hexagonal Ru14B9 in #174 (pH: 7) was studied in a Pourbaix diagram (r²SCAN, with tabulated energies of ions and oxides), where its energy above the Pourbaix hull at pH = 7 and E = 0 V equals 0.95 eV per atom, its fraction of non-O, non-H atoms dissolved or released as gas at pH 7 and 0 V equals 39 % and its volume of O-bearing solid corrosion products normalized to the volume of material consumed (pH 7, 0 V) equals 0.0.